{"compound": "YInO₃ (yttrium indium oxide)", "space_group": "Pnma, #62", "system": "Ti(In) defect, 1/8 substitution", "method": "DFT (r2SCAN)", "calculated widest gap near the Fermi level [eV]": 3.300, "calculated gap between filled and empty levels [eV]": 0.385, "experiment": "undoped YInO3 (P63cm): band gap 3.8 eV (powder, diffuse reflectance edge)"}
{"compound": "CsNa₂H₂F", "space_group": "Immm, #71", "system": "neutral v(F) defect, simulation box of 30 atoms", "method": "GW (G0W0 from r2SCAN)", "calculated widest gap near the Fermi level [eV]": 2.147, "calculated gap between filled and empty levels [eV]": 2.075}